Relaxed structures from a DFT study of interstitial P in Bi2Se3 (R-3m)

They can include metastable forms and reference structures, such as a clean host or a free molecule. Learned potentials proposed many of the starting structures, and made any amorphous part.

A periodic cell (Bi38PSe57, charge +2, atomic moments summing to 0.7 μB), relaxed in r2SCAN+rVV10 with forces of up to 0.12 eV/Å left:
96
Lattice="-4.1447 9.5717 -9.76 -14.5063 3.5894 0 -4.1447 11.9646 9.76" pbc="T T T"
Se -4.151 9.567 -9.726
Bi -12.454 11.94 -7.825
Bi -8.296 11.894 -7.837
Bi -16.581 11.962 -7.799
Se -4.138 7.165 -6.269
Se -14.504 10.748 -6.267
Se -10.367 10.746 -6.285
Se -6.213 10.756 -6.27
Se -8.286 14.306 -6.322
Se -16.563 14.37 -6.282
Se -12.412 14.353 -6.305
Se -10.368 5.978 -3.457
Se -6.235 5.965 -3.502
Se -16.568 9.55 -3.499
Se -12.431 9.548 -3.473
Se -8.315 9.583 -3.5
Se -4.136 9.558 -3.524
Se -14.475 13.145 -3.514
Se -10.402 13.181 -3.474
Se -6.212 13.198 -3.497
Se -16.559 16.786 -3.526
Se -12.416 16.77 -3.471
Se -8.405 16.727 -3.405
Bi -4.143 4.781 -1.981
Bi -6.23 8.371 -1.993
Bi -16.573 11.938 -1.978
Bi -12.483 11.94 -1.988
Bi -8.301 12.01 -2
Bi -18.632 15.554 -2.023
Bi -14.49 15.605 -2.012
Bi -12.42 4.807 -1.886
Bi -8.286 4.788 -1.919
Bi -14.494 8.364 -1.918
Bi -10.337 8.357 -1.922
Bi -16.539 19.168 -1.925
Bi -12.432 19.16 -1.888
Bi -10.511 15.474 -1.772
Bi -6.095 15.531 -1.841
Bi -8.286 19.218 -1.728
Se -4.142 7.153 -0.079
Se -6.258 10.799 -0.079
Se -16.556 14.375 -0.062
Se -18.692 17.965 -0.066
Se -10.354 3.59 0.024
Se -6.206 3.575 0.008
Se -2.085 3.622 0.028
Se -12.439 7.193 0.02
Se -8.269 7.192 -0.004
Se -14.513 10.758 -0.02
Se -12.484 14.332 0.014
Se -8.306 14.351 -0.003
Se -14.502 17.928 -0.017
Se -10.382 17.939 0.031
Se -20.735 21.524 0.024
Se -16.566 21.512 0.015
Se -12.44 21.509 0.014
Se -10.308 10.748 0.067
Bi -4.143 9.687 1.531
Bi -8.426 9.651 1.837
Bi -6.204 5.836 1.854
Bi -10.363 5.986 1.907
Bi -16.626 9.503 1.858
Bi -12.493 9.571 1.93
Bi -14.44 13.17 1.892
Bi -6.253 13.181 1.909
Bi -8.301 16.742 1.944
Bi -16.562 16.756 1.931
Bi -18.659 20.337 1.95
Bi -14.525 20.33 1.921
Bi -14.512 5.997 1.968
Bi -10.369 13.191 1.972
Bi -12.454 16.771 1.972
Bi -10.375 20.32 1.966
Se -6.038 8.313 3.428
Se -10.368 8.408 3.441
Se -16.765 12.005 3.421
Se -18.666 15.501 3.35
Se -14.547 8.389 3.484
Se -12.446 11.969 3.484
Se -8.307 11.968 3.464
Se -14.546 15.549 3.465
Se -6.219 15.533 3.476
Se -10.377 15.561 3.504
Se -16.595 19.124 3.477
Se -12.45 19.134 3.499
P -4.209 8.774 4.722
Se -14.497 10.778 6.321
Se -10.348 10.775 6.279
Se -12.439 14.349 6.3
Se -8.292 14.323 6.267
Se -18.647 17.925 6.307
Se -6.206 10.798 6.372
Se -16.583 14.356 6.392
Bi -10.346 13.139 7.819
Bi -6.226 13.18 7.839
Bi -14.48 13.183 7.874

A periodic cell (Bi38PSe57, charge +5), relaxed in r2SCAN+rVV10:
96
Lattice="-4.1447 9.5717 -9.76 -14.5063 3.5894 0 -4.1447 11.9646 9.76" pbc="T T T"
Bi -6.185 8.393 -7.837
Bi -12.481 11.928 -7.832
Bi -8.25 11.922 -7.801
Bi -16.584 11.986 -7.83
Se -4.132 7.201 -6.286
Se -14.516 10.773 -6.269
Se -10.348 10.801 -6.27
Se -6.178 10.766 -6.281
Se -12.434 14.327 -6.33
Se -8.294 14.318 -6.319
Se -16.582 14.358 -6.283
Se -10.374 5.987 -3.501
Se -6.241 6.002 -3.528
Se -16.568 9.603 -3.505
Se -12.428 9.606 -3.51
Se -8.31 9.588 -3.519
Se -4.142 9.58 -3.514
Se -14.51 13.17 -3.51
Se -10.383 13.194 -3.496
Se -6.219 13.154 -3.527
Se -12.486 16.739 -3.468
Se -8.25 16.748 -3.471
Se -16.564 16.764 -3.498
Bi -8.305 4.789 -1.998
Bi -4.155 4.844 -2.021
Bi -10.372 8.375 -1.981
Bi -6.232 8.409 -2.002
Bi -16.581 11.957 -1.964
Bi -12.442 11.981 -1.985
Bi -8.298 11.972 -1.997
Bi -18.694 15.535 -1.985
Bi -14.569 15.543 -2.019
Bi -6.188 15.532 -1.983
Bi -10.347 15.594 -1.971
Bi -16.634 19.186 -1.96
Bi -12.42 4.803 -1.904
Bi -14.464 8.447 -1.922
Bi -12.556 19.073 -1.829
Bi -8.044 19.069 -1.799
Se -6.229 10.788 -0.058
Se -10.348 3.584 -0.021
Se -2.076 3.627 -0.03
Se -12.43 7.2 -0.016
Se -8.287 7.199 -0.005
Se -4.155 7.197 -0.009
Se -14.521 10.819 0.001
Se -10.367 10.787 -0.005
Se -16.602 14.387 0.039
Se -8.301 14.376 -0.013
Se -18.641 17.929 0.034
Se -14.532 17.93 0.038
Se -10.395 17.974 -0.033
Se -20.691 21.521 -0.024
Se -16.55 21.53 -0.004
Se -12.427 21.507 -0.032
Se -6.208 3.654 0.053
Se -12.389 14.359 0.077
Bi -4.067 9.508 1.638
Bi -8.463 9.488 1.666
Bi -6.237 13.332 1.661
Bi -6.238 5.759 1.815
Bi -10.563 13.259 1.81
Bi -14.491 5.98 1.924
Bi -10.401 5.954 1.9
Bi -12.502 9.567 1.907
Bi -8.305 16.799 1.93
Bi -16.384 16.864 1.881
Bi -16.566 9.594 1.963
Bi -14.539 13.158 1.951
Bi -12.365 16.828 1.992
Bi -18.596 20.354 1.975
Bi -14.443 20.433 1.955
Se -10.375 8.378 3.391
Se -16.634 11.973 3.438
Se -6.224 15.57 3.405
Se -14.512 8.371 3.481
Se -4.39 11.842 3.55
Se -12.455 11.988 3.452
Se -14.486 15.605 3.473
Se -10.349 15.564 3.473
Se -16.526 19.168 3.48
Se -12.4 19.203 3.501
Se -6.247 8.642 3.574
Se -8.081 11.836 3.585
P -6.237 10.773 4.2
Se -14.497 10.781 6.256
Se -10.397 10.772 6.3
Se -16.531 14.349 6.314
Se -12.398 14.374 6.268
Se -8.282 14.403 6.306
Se -18.644 18.017 6.314
Se -6.2 10.782 6.418
Bi -10.335 13.131 7.825
Bi -14.432 13.194 7.838
Bi -6.165 13.424 7.959
Se -18.645 15.56 9.745

A periodic cell (Bi38PSe57, charge +4, atomic moments summing to 0.7 μB), relaxed in r2SCAN+rVV10 with forces of up to 0.12 eV/Å left:
96
Lattice="-4.1447 9.5717 -9.76 -14.5063 3.5894 0 -4.1447 11.9646 9.76" pbc="T T T"
Bi -6.2 8.405 -7.821
Bi -8.268 11.949 -7.787
Bi -16.584 12.003 -7.833
Bi -12.473 11.957 -7.832
Se -4.13 7.214 -6.285
Se -14.515 10.796 -6.269
Se -10.362 10.81 -6.267
Se -6.182 10.79 -6.272
Se -16.577 14.383 -6.289
Se -12.429 14.355 -6.326
Se -8.292 14.364 -6.313
Se -10.371 6.016 -3.494
Se -6.228 6.019 -3.527
Se -16.561 9.619 -3.503
Se -12.424 9.623 -3.503
Se -8.299 9.611 -3.523
Se -4.123 9.604 -3.522
Se -14.499 13.199 -3.512
Se -10.373 13.218 -3.5
Se -6.201 13.19 -3.533
Se -16.55 16.798 -3.52
Se -8.248 16.782 -3.474
Se -12.453 16.801 -3.449
Bi -8.296 4.816 -1.994
Bi -4.138 4.864 -2.004
Bi -10.361 8.405 -1.979
Bi -6.209 8.429 -2.01
Bi -16.568 11.981 -1.959
Bi -12.438 12.003 -1.99
Bi -8.28 12.007 -2.005
Bi -18.664 15.571 -1.998
Bi -14.54 15.596 -2.033
Bi -10.33 15.616 -1.969
Bi -6.179 15.569 -1.977
Bi -16.601 19.218 -1.97
Bi -12.424 4.831 -1.904
Bi -14.469 8.453 -1.917
Bi -8.093 19.107 -1.811
Bi -12.579 19.078 -1.699
Se -6.204 10.812 -0.077
Se -14.505 3.617 -0.009
Se -10.348 3.616 -0.015
Se -2.076 3.636 -0.03
Se -12.427 7.221 -0.016
Se -8.271 7.224 -0.006
Se -4.146 7.216 -0.022
Se -14.508 10.829 -0.008
Se -10.353 10.817 -0.013
Se -16.567 14.414 0.009
Se -8.296 14.396 -0.021
Se -14.548 17.948 0.035
Se -18.62 17.973 0.004
Se -10.372 17.979 0.002
Se -20.701 21.557 -0.028
Se -16.557 21.561 -0.01
Se -12.436 21.573 0.011
Se -6.204 3.685 0.064
Se -12.385 14.383 0.073
Bi -4.045 9.579 1.649
Bi -8.433 9.524 1.669
Bi -6.187 13.33 1.671
Bi -6.23 5.811 1.825
Bi -10.531 13.279 1.806
Bi -14.499 6.001 1.923
Bi -10.395 5.982 1.899
Bi -16.574 9.622 1.945
Bi -12.487 9.59 1.9
Bi -14.525 13.186 1.945
Bi -8.303 16.799 1.939
Bi -16.49 16.831 1.958
Bi -12.422 16.835 2
Bi -18.606 20.377 1.971
Bi -14.483 20.42 1.959
Se -10.354 8.408 3.389
Se -16.617 12 3.431
Se -12.441 12.011 3.443
Se -18.744 15.535 3.41
Se -6.207 15.575 3.414
Se -14.508 8.4 3.466
Se -6.221 8.656 3.529
Se -8.072 11.879 3.546
Se -14.494 15.596 3.499
Se -10.367 15.584 3.468
Se -16.556 19.198 3.501
Se -12.423 19.218 3.507
P -6.217 10.801 4.218
Se -14.49 10.818 6.259
Se -10.36 10.813 6.316
Se -16.55 14.383 6.314
Se -12.4 14.402 6.275
Se -8.273 14.423 6.304
Se -18.65 18.021 6.314
Se -6.287 10.76 6.449
Bi -14.451 13.22 7.839
Bi -10.332 13.162 7.822
Bi -6.176 13.401 7.947

A periodic cell (Bi38PSe57, charge -1), relaxed in r2SCAN+rVV10:
96
Lattice="-4.1447 9.5717 -9.76 -14.5063 3.5894 0 -4.1447 11.9646 9.76" pbc="T T T"
Se -18.603 13.167 -9.716
Bi -16.559 11.937 -7.804
Bi -12.419 11.931 -7.818
Bi -8.273 11.974 -7.829
Se -4.118 7.134 -6.262
Se -14.481 10.745 -6.251
Se -10.324 10.787 -6.25
Se -6.209 10.76 -6.269
Se -16.588 14.343 -6.26
Se -12.448 14.329 -6.275
Se -8.309 14.369 -6.274
Se -10.352 5.95 -3.474
Se -6.223 5.931 -3.506
Se -16.572 9.577 -3.461
Se -12.453 9.57 -3.468
Se -8.309 9.555 -3.496
Se -4.159 9.563 -3.468
Se -14.54 13.164 -3.478
Se -10.406 13.157 -3.503
Se -6.234 13.156 -3.474
Se -16.626 16.743 -3.466
Se -12.486 16.765 -3.496
Se -8.267 16.765 -3.465
Bi -8.274 4.743 -1.944
Bi -12.408 4.775 -1.866
Bi -4.146 4.775 -1.932
Bi -6.237 8.345 -1.939
Bi -14.523 8.403 -1.861
Bi -10.377 8.36 -1.949
Bi -16.601 11.971 -1.902
Bi -12.462 11.978 -1.934
Bi -8.322 11.96 -1.941
Bi -18.676 15.542 -1.894
Bi -10.362 15.549 -1.941
Bi -6.221 15.529 -1.908
Bi -14.514 15.566 -1.928
Bi -16.561 19.117 -1.91
Bi -12.396 19.129 -1.919
Bi -8.249 19.11 -1.834
Se -4.179 7.068 -0.083
Se -6.296 10.717 -0.055
Se -8.394 14.379 -0.086
Se -6.212 3.521 -0.022
Se -10.338 3.573 0.038
Se -2.071 3.617 0.041
Se -8.314 7.14 -0.018
Se -12.429 7.175 0.024
Se -10.4 10.747 -0.02
Se -14.529 10.828 0.047
Se -16.626 14.372 0.032
Se -12.472 14.377 -0.037
Se -18.655 17.911 0.04
Se -10.281 17.946 -0.005
Se -14.372 18 -0.043
Se -12.361 21.552 0.007
Se -20.671 21.489 0.066
Se -16.499 21.479 0.068
Bi -16.394 16.842 1.82
Bi -6.258 5.913 1.886
Bi -14.512 5.987 1.941
Bi -10.383 5.959 1.938
Bi -8.37 9.519 1.889
Bi -4.283 9.527 1.929
Bi -12.482 9.576 1.936
Bi -10.426 13.143 1.889
Bi -6.312 13.102 1.922
Bi -14.547 13.189 1.934
Bi -12.322 16.757 1.914
Bi -10.327 20.321 1.939
Bi -14.419 20.387 1.934
Bi -16.609 9.627 1.957
Bi -8.228 16.694 1.958
Bi -18.595 20.298 1.966
Se -6.319 8.251 3.434
Se -8.423 11.924 3.427
Se -14.349 15.624 3.424
Se -14.543 8.394 3.496
Se -10.415 8.36 3.484
Se -16.626 12.027 3.506
Se -12.468 11.969 3.48
Se -10.315 15.506 3.49
Se -6.168 15.484 3.518
Se -12.36 19.125 3.502
Se -16.431 19.205 3.454
P -5.036 11.47 3.581
Se -17.607 15.988 4.069
Se -14.495 10.748 6.318
Se -10.359 10.726 6.287
Se -12.421 14.303 6.299
Se -8.253 14.271 6.272
Se -6.13 10.769 6.367
Se -16.452 14.282 6.427
Se -18.627 18.024 6.381
Bi -10.321 13.127 7.821
Bi -14.447 13.097 7.937
Bi -6.205 13.168 7.896

A periodic cell (Bi38PSe57, charge +1), relaxed in r2SCAN+rVV10:
96
Lattice="-4.1447 9.5717 -9.76 -14.5063 3.5894 0 -4.1447 11.9646 9.76" pbc="T T T"
Bi -16.515 11.946 -7.792
Bi -8.274 11.935 -7.796
Bi -12.384 11.924 -7.733
Se -4.128 7.177 -6.288
Se -6.151 10.744 -6.261
Se -8.28 14.347 -6.261
Se -16.559 14.352 -6.26
Se -14.556 10.749 -6.224
Se -10.148 10.657 -6.166
Se -12.433 14.386 -6.215
Se -10.025 6.135 -3.6
Se -16.669 9.646 -3.49
Se -12.417 9.575 -3.518
Se -8.231 9.59 -3.485
Se -4.147 9.587 -3.484
Se -10.352 13.148 -3.507
Se -14.506 13.157 -3.493
Se -6.208 13.165 -3.492
Se -8.307 16.721 -3.503
Se -16.577 16.759 -3.487
Se -12.443 16.754 -3.507
Se -6.216 5.973 -3.437
Bi -14.581 8.442 -1.977
Bi -10.301 8.404 -1.988
Bi -12.428 11.953 -1.952
Bi -10.391 15.539 -1.956
Bi -8.31 19.098 -1.994
Bi -12.437 19.155 -1.957
Bi -8.249 4.771 -1.861
Bi -4.162 4.791 -1.901
Bi -6.202 8.382 -1.901
Bi -16.582 11.997 -1.937
Bi -8.278 11.975 -1.925
Bi -18.654 15.565 -1.939
Bi -14.5 15.565 -1.936
Bi -6.205 15.559 -1.935
Bi -16.555 19.135 -1.917
P -12.448 4.79 -1.071
Se -14.369 3.796 -0.275
Se -12.502 6.949 -0.275
Se -2.048 3.576 -0.013
Se -8.284 7.18 0.013
Se -4.142 7.183 0.036
Se -14.5 10.778 0.002
Se -10.359 10.763 -0.001
Se -6.213 10.775 0.009
Se -12.441 14.348 -0.003
Se -16.575 14.37 0.02
Se -8.309 14.351 -0.001
Se -14.491 17.939 -0.014
Se -18.667 17.96 0.004
Se -10.404 17.953 -0.039
Se -20.742 21.535 0.006
Se -12.444 21.526 0.003
Se -6.192 3.56 0.066
Se -16.551 21.508 0.082
Se -10.078 3.431 0.23
Bi -16.595 9.548 1.898
Bi -8.283 9.57 1.937
Bi -4.153 9.555 1.94
Bi -14.543 13.137 1.892
Bi -10.349 13.149 1.907
Bi -6.251 13.176 1.917
Bi -12.408 16.72 1.886
Bi -16.566 16.766 1.859
Bi -8.328 16.758 1.884
Bi -18.686 20.339 1.919
Bi -10.323 20.322 1.922
Bi -10.3 5.928 1.97
Bi -14.521 6.007 2.004
Bi -6.206 5.978 1.953
Bi -12.417 9.585 1.972
Bi -14.438 20.368 1.957
Se -6.312 15.589 3.428
Se -12.27 19.153 3.445
Se -14.496 8.376 3.505
Se -10.354 8.363 3.491
Se -6.215 8.378 3.503
Se -16.582 11.917 3.457
Se -12.442 11.887 3.466
Se -8.3 11.971 3.489
Se -10.382 15.534 3.47
Se -18.647 15.582 3.466
Se -14.51 15.555 3.456
Se -16.581 19.153 3.474
Bi -16.717 16.84 5.961
Se -19.154 18.24 6.076
Se -6.222 10.775 6.236
Se -16.545 14.01 6.192
Se -14.484 10.772 6.314
Se -10.381 10.783 6.266
Se -12.46 14.354 6.3
Se -8.422 14.399 6.261
Bi -10.396 13.158 7.848
Bi -6.327 13.204 7.775
Bi -14.471 13.143 7.909

A periodic cell (Bi38PSe57, charge +3), relaxed in r2SCAN+rVV10:
96
Lattice="-4.1447 9.5717 -9.76 -14.5063 3.5894 0 -4.1447 11.9646 9.76" pbc="T T T"
Se -18.643 13.197 -9.704
Bi -6.209 8.392 -7.763
Bi -8.299 11.898 -7.803
Bi -16.555 11.984 -7.759
Bi -12.444 11.955 -7.803
Se -8.307 14.301 -6.281
Se -12.416 14.369 -6.275
Se -4.131 7.191 -6.227
Se -14.491 10.764 -6.22
Se -10.372 10.757 -6.24
Se -6.213 10.776 -6.221
Se -16.554 14.389 -6.229
Se -10.359 6 -3.475
Se -6.233 5.976 -3.517
Se -16.569 9.557 -3.517
Se -12.439 9.566 -3.486
Se -8.316 9.601 -3.509
Se -4.141 9.565 -3.545
Se -14.492 13.16 -3.526
Se -10.416 13.196 -3.483
Se -6.204 13.212 -3.503
Se -16.565 16.797 -3.544
Se -12.443 16.777 -3.497
Se -8.278 16.771 -3.424
Bi -4.151 4.791 -1.989
Bi -6.244 8.376 -1.998
Bi -16.596 11.942 -1.987
Bi -12.515 11.947 -1.981
Bi -8.304 12.03 -1.995
Bi -18.637 15.555 -2.035
Bi -14.528 15.612 -2.008
Bi -12.412 4.846 -1.884
Bi -8.293 4.804 -1.917
Bi -14.505 8.38 -1.92
Bi -10.346 8.379 -1.925
Bi -10.484 15.544 -1.887
Bi -16.517 19.182 -1.927
Bi -12.424 19.181 -1.88
Bi -20.526 19.118 -1.818
Bi -8.249 19.268 -1.679
Se -4.146 7.167 -0.068
Se -6.252 10.814 -0.067
Se -16.551 14.392 -0.051
Se -10.352 3.615 0.038
Se -6.203 3.6 0.028
Se -2.083 3.611 0.039
Se -12.441 7.22 0.039
Se -8.272 7.212 0.009
Se -14.521 10.807 0.018
Se -12.475 14.369 0.031
Se -8.325 14.395 -0.017
Se -14.493 17.937 0.003
Se -10.372 17.943 0.035
Se -18.646 17.962 -0.041
Se -20.702 21.545 0.049
Se -16.559 21.534 0.024
Se -12.432 21.52 0.017
Se -10.317 10.778 0.072
Bi -4.159 9.698 1.531
Bi -8.439 9.679 1.846
Bi -6.21 5.85 1.861
Bi -10.357 6.012 1.937
Bi -16.649 9.458 1.864
Bi -12.495 9.605 1.949
Bi -6.24 13.207 1.925
Bi -14.397 13.261 1.877
Bi -14.494 6.016 2.014
Bi -10.323 13.241 1.978
Bi -16.531 16.773 1.972
Bi -12.401 16.832 1.994
Bi -8.268 16.775 1.976
Bi -14.507 20.348 1.95
Bi -18.63 20.353 1.991
Se -18.663 15.526 3.377
Se -14.552 8.414 3.516
Se -10.375 8.439 3.48
Se -6.016 8.354 3.474
Se -16.797 11.946 3.48
Se -12.458 12.038 3.486
Se -8.296 12.002 3.492
Se -14.496 15.579 3.507
Se -10.351 15.596 3.541
Se -6.205 15.552 3.519
Se -16.57 19.135 3.528
Se -12.433 19.175 3.547
P -4.171 8.883 4.744
Se -14.465 10.798 6.303
Se -10.33 10.799 6.263
Se -8.281 14.342 6.252
Se -12.428 14.376 6.29
Se -18.643 17.956 6.295
Se -6.188 10.801 6.371
Se -16.578 14.389 6.382
Bi -10.348 13.154 7.815
Bi -6.223 13.196 7.833
Bi -14.465 13.202 7.878

A periodic cell (Bi38PSe57, atomic moments summing to 0.6 μB), relaxed in r2SCAN+rVV10:
96
Lattice="-4.1447 9.5717 -9.76 -14.5063 3.5894 0 -4.1447 11.9646 9.76" pbc="T T T"
Bi -16.565 11.949 -7.814
Bi -12.425 11.932 -7.821
Bi -8.269 11.963 -7.838
Se -4.127 7.157 -6.269
Se -14.495 10.754 -6.262
Se -10.323 10.792 -6.255
Se -6.208 10.762 -6.275
Se -16.589 14.345 -6.263
Se -12.453 14.321 -6.271
Se -8.303 14.345 -6.283
Se -10.353 5.962 -3.479
Se -6.221 5.957 -3.501
Se -16.576 9.597 -3.457
Se -12.445 9.579 -3.474
Se -8.3 9.563 -3.493
Se -4.161 9.568 -3.466
Se -14.54 13.16 -3.481
Se -10.397 13.16 -3.495
Se -6.235 13.154 -3.475
Se -16.629 16.739 -3.477
Se -12.486 16.756 -3.502
Se -8.268 16.75 -3.471
Bi -12.399 19.148 -1.983
Bi -12.401 4.789 -1.866
Bi -8.275 4.752 -1.95
Bi -4.15 4.779 -1.946
Bi -14.51 8.42 -1.867
Bi -10.373 8.366 -1.949
Bi -6.241 8.362 -1.931
Bi -16.6 11.978 -1.905
Bi -12.454 11.98 -1.935
Bi -8.315 11.958 -1.934
Bi -18.682 15.544 -1.9
Bi -6.222 15.534 -1.921
Bi -14.528 15.556 -1.939
Bi -10.366 15.556 -1.944
Bi -16.579 19.121 -1.934
Bi -8.232 19.118 -1.87
Se -8.387 14.381 -0.063
Se -14.377 18.014 -0.068
Se -6.214 3.518 -0.033
Se -14.472 3.596 0.011
Se -10.339 3.582 0.029
Se -2.067 3.602 0.012
Se -4.178 7.101 -0.037
Se -12.426 7.181 0.017
Se -8.312 7.154 -0.006
Se -6.276 10.736 -0.023
Se -14.527 10.829 0.048
Se -10.392 10.751 -0.006
Se -12.486 14.381 -0.03
Se -18.658 17.919 0.042
Se -10.299 17.962 -0.03
Se -20.698 21.509 0.033
Se -12.356 21.548 -0.035
Se -16.635 14.385 0.053
Se -16.502 21.485 0.05
Bi -16.391 16.88 1.769
Bi -6.262 5.886 1.889
Bi -14.506 5.98 1.937
Bi -10.38 5.964 1.942
Bi -8.364 9.523 1.886
Bi -12.476 9.582 1.941
Bi -6.373 13.15 1.94
Bi -14.546 13.199 1.929
Bi -10.444 13.161 1.891
Bi -8.257 16.728 1.945
Bi -12.33 16.775 1.912
Bi -18.607 20.316 1.949
Bi -10.33 20.334 1.927
Bi -14.414 20.407 1.926
Bi -4.26 9.436 1.952
Bi -16.593 9.59 1.952
Se -6.311 8.217 3.446
Se -8.436 11.95 3.447
Se -14.378 15.643 3.413
Se -16.442 19.223 3.43
Se -14.532 8.376 3.497
Se -10.404 8.366 3.484
Se -16.622 11.988 3.508
Se -12.473 11.976 3.484
Se -10.332 15.532 3.488
Se -6.188 15.52 3.51
Se -12.367 19.143 3.494
P -5.038 11.461 3.57
Se -17.636 15.954 4.055
Se -10.367 10.732 6.264
Se -14.506 10.755 6.303
Se -6.113 10.796 6.252
Se -12.424 14.319 6.29
Se -8.262 14.321 6.265
Se -16.445 14.288 6.416
Se -18.613 18.045 6.359
Bi -10.327 13.136 7.816
Bi -14.44 13.107 7.93
Bi -6.192 13.193 7.858

A periodic cell (Bi38PSe57, charge +5), relaxed in r2SCAN+rVV10:
96
Lattice="-4.1447 9.5717 -9.76 -14.5063 3.5894 0 -4.1447 11.9646 9.76" pbc="T T T"
Bi -6.183 8.397 -7.816
Bi -12.473 11.934 -7.815
Bi -8.248 11.933 -7.777
Bi -16.576 11.988 -7.814
Se -4.134 7.202 -6.256
Se -12.435 14.336 -6.298
Se -8.301 14.331 -6.285
Se -16.58 14.36 -6.258
Se -14.514 10.773 -6.242
Se -10.35 10.802 -6.24
Se -6.185 10.77 -6.248
Se -6.232 5.998 -3.555
Se -6.215 13.151 -3.561
Se -10.371 5.992 -3.528
Se -16.57 9.596 -3.533
Se -12.427 9.604 -3.537
Se -8.303 9.584 -3.55
Se -4.141 9.576 -3.542
Se -14.51 13.165 -3.549
Se -10.378 13.188 -3.524
Se -8.259 16.75 -3.496
Se -16.563 16.762 -3.539
Se -12.472 16.752 -3.485
Bi -14.571 15.542 -2.052
Bi -8.312 4.785 -2.021
Bi -4.157 4.838 -2.036
Bi -10.378 8.374 -1.998
Bi -6.235 8.404 -2.02
Bi -16.584 11.949 -1.981
Bi -12.453 11.977 -2.006
Bi -8.298 11.965 -2.017
Bi -18.693 15.532 -2.002
Bi -6.193 15.528 -2.006
Bi -10.347 15.585 -1.982
Bi -16.635 19.187 -1.985
Bi -12.425 4.802 -1.92
Bi -14.47 8.441 -1.936
Bi -12.549 19.072 -1.818
Bi -8.053 19.06 -1.8
Se -6.216 10.787 -0.06
Se -10.347 3.588 -0.023
Se -2.072 3.632 -0.025
Se -12.432 7.201 -0.016
Se -8.289 7.195 -0.006
Se -4.148 7.206 -0.002
Se -14.521 10.816 0.003
Se -10.371 10.79 -0.007
Se -16.589 14.381 0.026
Se -8.289 14.37 -0.01
Se -18.646 17.94 0.021
Se -14.547 17.921 0.047
Se -10.396 17.965 -0.022
Se -20.687 21.521 -0.028
Se -16.553 21.533 -0.011
Se -12.439 21.521 -0.022
Se -6.212 3.653 0.053
Se -12.393 14.36 0.076
Bi -8.46 9.49 1.664
Bi -4.054 9.516 1.651
Bi -6.228 13.331 1.67
Bi -6.232 5.766 1.82
Bi -10.556 13.266 1.81
Bi -14.486 5.983 1.942
Bi -10.395 5.958 1.913
Bi -12.494 9.572 1.921
Bi -16.397 16.856 1.884
Bi -16.56 9.599 1.982
Bi -14.53 13.161 1.963
Bi -12.369 16.833 2.009
Bi -8.294 16.799 1.952
Bi -18.589 20.358 1.986
Bi -14.445 20.432 1.97
Se -10.372 8.381 3.419
Se -6.218 15.567 3.434
Se -14.51 8.375 3.51
Se -16.626 11.976 3.464
Se -12.449 11.995 3.482
Se -14.498 15.609 3.496
Se -10.353 15.566 3.497
Se -16.534 19.16 3.5
Se -12.404 19.206 3.529
Se -6.244 8.637 3.587
Se -8.088 11.847 3.598
Se -4.396 11.843 3.609
P -6.254 10.767 4.216
Se -14.497 10.782 6.222
Se -12.4 14.371 6.237
Se -10.381 10.765 6.278
Se -16.541 14.348 6.285
Se -8.278 14.398 6.279
Se -18.647 18.01 6.287
Se -6.214 10.78 6.436
Bi -10.343 13.126 7.807
Bi -14.441 13.191 7.822
Bi -6.174 13.423 7.958
Se -18.643 15.559 9.745

A periodic cell (Bi38PSe57, charge +4, atomic moments summing to 0.7 μB), relaxed in r2SCAN+rVV10:
96
Lattice="-4.1447 9.5717 -9.76 -14.5063 3.5894 0 -4.1447 11.9646 9.76" pbc="T T T"
Bi -6.195 8.409 -7.811
Bi -16.578 12.009 -7.817
Bi -12.468 11.965 -7.818
Bi -8.26 11.956 -7.772
Se -4.133 7.215 -6.259
Se -16.573 14.388 -6.262
Se -12.43 14.368 -6.297
Se -8.295 14.374 -6.282
Se -14.514 10.796 -6.249
Se -10.359 10.81 -6.245
Se -6.184 10.794 -6.248
Se -6.202 13.186 -3.559
Se -16.547 16.796 -3.551
Se -10.367 6.012 -3.523
Se -6.226 6.017 -3.549
Se -16.565 9.614 -3.526
Se -12.426 9.625 -3.531
Se -8.294 9.609 -3.545
Se -4.127 9.603 -3.542
Se -14.499 13.195 -3.542
Se -10.367 13.216 -3.526
Se -12.452 16.794 -3.481
Se -8.253 16.78 -3.497
Bi -8.304 4.807 -2.012
Bi -4.148 4.86 -2.017
Bi -10.369 8.402 -1.995
Bi -6.217 8.425 -2.016
Bi -16.575 11.979 -1.972
Bi -12.444 12.003 -2.004
Bi -8.284 12.001 -2.014
Bi -18.666 15.571 -2.007
Bi -14.546 15.589 -2.047
Bi -10.335 15.61 -1.976
Bi -6.186 15.561 -1.994
Bi -16.608 19.214 -1.982
Bi -12.43 4.822 -1.921
Bi -14.473 8.453 -1.933
Bi -8.087 19.092 -1.81
Bi -12.578 19.076 -1.744
Se -6.2 10.815 -0.07
Se -14.5 3.619 -0.007
Se -10.347 3.615 -0.018
Se -2.07 3.642 -0.025
Se -12.427 7.223 -0.016
Se -8.28 7.221 -0.012
Se -4.141 7.224 -0.017
Se -14.51 10.832 -0.006
Se -10.359 10.817 -0.017
Se -16.57 14.413 0.008
Se -8.285 14.395 -0.02
Se -18.626 17.972 0.003
Se -14.539 17.951 0.018
Se -10.381 17.983 -0.005
Se -20.697 21.552 -0.027
Se -16.556 21.561 -0.013
Se -12.437 21.562 0.003
Se -6.207 3.683 0.061
Se -12.383 14.382 0.068
Bi -8.428 9.53 1.673
Bi -4.045 9.579 1.677
Bi -6.187 13.327 1.697
Bi -6.225 5.824 1.834
Bi -10.523 13.281 1.816
Bi -14.488 6.009 1.942
Bi -10.384 5.99 1.913
Bi -12.478 9.6 1.917
Bi -16.567 9.631 1.964
Bi -14.522 13.189 1.957
Bi -16.501 16.821 1.976
Bi -12.413 16.84 2.004
Bi -8.298 16.801 1.952
Bi -18.599 20.376 1.98
Bi -14.476 20.421 1.966
Se -10.353 8.418 3.419
Se -6.209 15.581 3.442
Se -14.506 8.409 3.498
Se -16.615 12.004 3.462
Se -12.439 12.019 3.473
Se -18.731 15.545 3.464
Se -14.503 15.604 3.518
Se -10.366 15.587 3.49
Se -16.561 19.188 3.52
Se -12.422 19.216 3.53
Se -6.231 8.63 3.552
Se -8.103 11.891 3.56
P -6.244 10.791 4.225
Se -14.49 10.811 6.228
Se -12.399 14.394 6.244
Se -10.36 10.805 6.284
Se -16.551 14.373 6.284
Se -8.273 14.417 6.276
Se -18.65 18.018 6.287
Se -6.246 10.782 6.46
Bi -14.452 13.212 7.822
Bi -10.337 13.156 7.808
Bi -6.186 13.41 7.945
